Computed values

[HSE] InAl4P3As2 (Imm2), -3.6% equibiaxial strain in (001): calculated smallest direct gap = 2.279 eV, energy relative to the unstrained cell = 23.73 meV/atom, mean in-plane stress, positive in tension = -4.891 GPa
[HSE] MgCd3S4 (P-43m), -0.8% equibiaxial strain in (001): calculated smallest direct gap = 2.640 eV, energy relative to the unstrained cell = 0.526 meV/atom, mean in-plane stress, positive in tension = -0.427 GPa
[revPBE0] Ba3Au2Zn2As4 (P-3m1): calculated smallest direct gap = 0.563 eV
[HSE] Ca2NF (R-3m): calculated smallest direct gap = 3.049 eV
[mBJ] Sn2Pb2S2TeSe (Pm): calculated smallest direct gap = 1.166 eV
[HSE] brownmillerite Ba2In2O5, +1% equibiaxial strain in (001): calculated smallest direct gap = 2.134 eV; vs lab value: Ba2In2O5 (Ima2): optical gap = 2.94 eV (at an unstated temperature, by diffuse reflectance spectroscopy, on a polycrystal)
[SCAN] NbRuP (F-43m): calculated smallest direct gap = 1.844 eV
[HSE] Cd2SSe (R3m), +1.5% biaxial strain in the (0001) plane: calculated smallest direct gap = 1.650 eV
[LDA] In3YSb2Se6 (Cm): calculated smallest direct gap = 0.988 eV
[r2SCAN+D3(BJ)] BaHfAs2O8 (C2/m): calculated smallest direct gap = 4.941 eV
[B3PW91] greenockite (CdS): calculated smallest direct gap = 2.315 eV; vs lab value: band gap = 2.42 eV
[GW (G0W0 from PBE)] MgAgAs-type TiPtGe, -1.5% equibiaxial strain in (110): calculated smallest direct gap = 2.160 eV
[sX-LDA] GaAlN2 (P4/nmm), +1.6% equibiaxial strain in (001): calculated smallest direct gap = 2.874 eV
[N12-SX] cubic Na3Sb (Fm-3m), +2.25% biaxial strain in (001), no Poisson relaxation: calculated smallest direct gap = 0.710 eV; vs lab value: Na3Sb (hexagonal, Na3As type, P63/mmc): band gap = 1.1 eV (n-type)
[TASK] Y2SiMoO8 (I-4), -1.2% biaxial strain in the (001) plane: calculated smallest direct gap = 2.998 eV
[HSE] chalcopyrite MgSiAs2, -3% equibiaxial strain in (001): calculated smallest direct gap = 2.127 eV, energy relative to the unstrained cell = 10.90 meV/atom, mean in-plane stress, positive in tension = -2.567 GPa; vs lab value: unstrained MgSiAs2 (I-42d): optical gap = 1.83 eV (at an unstated temperature)
[evGW0@r2SCAN] Ruddlesden-Popper Ba2SnO4, +4.5% uniaxial deformation along [100], cell otherwise fixed: calculated smallest direct gap = 4.787 eV
[DD-RSH-CAM+SOC] BaPbCl4 (P4/mmm): calculated smallest direct gap = 5.674 eV
[HSE06+D3(BJ)] InPbS3 (P-31m): calculated smallest direct gap = 0.921 eV
[HSE] HfZrO4 (I-4m2): calculated smallest direct gap = 5.942 eV
[evGW@r2SCAN] MgScAlO4 (R3m): calculated smallest direct gap = 7.349 eV
[SG4] Ga5P4Sb (Imm2): calculated smallest direct gap = 0.589 eV
[GGA-PBEsol] CsHSe (P21/m): calculated smallest direct gap = 2.624 eV
[HSE12s] AuNO3 (R3c), same cell size and shape as AgNO3 (remark: doubtful: a control may not isolate what it is meant to, or may not be quite as described): calculated smallest direct gap = 2.412 eV
[AK13] wurtzite AlP, -0.8% equibiaxial strain in (0001): calculated smallest direct gap = 3.719 eV; vs lab value: unstrained AlP (cubic, F-43m): smallest direct gap = 3.6 eV (4.2 K, at Γ point)
[r2SCANh] chalcopyrite BeSiN2, -1% equibiaxial strain in (110): calculated smallest direct gap = 4.856 eV
[HSE] ZnSiN2 (P3m1), +1.5% uniaxial strain along [11-20]: calculated smallest direct gap = 1.977 eV
[r²SCAN] rhombohedral Al4C3, -2% equibiaxial strain in (10-10): calculated smallest direct gap = 2.252 eV
[HISS] Rb2CaMgF6 (Fm-3m), at p = 4.5 GPa: calculated smallest direct gap = 10.82 eV
[HSE] Y4Se3S3 (Pmc21), on the lattice of La4Se3S3 (remark: doubtful: a control may not isolate what it is meant to, or may not be quite as described): calculated smallest direct gap = 1.920 eV
[HSE] B3 ZnO, shear strain of +2.25% between the [001] and [110] directions: calculated smallest direct gap = 2.196 eV; vs lab value: unstrained ZnO (zinc blende, F-43m): band gap = 3.27 eV
[PBEsol0+SOC] Zn2SnGeN4 (I-4): calculated smallest direct gap = 2.631 eV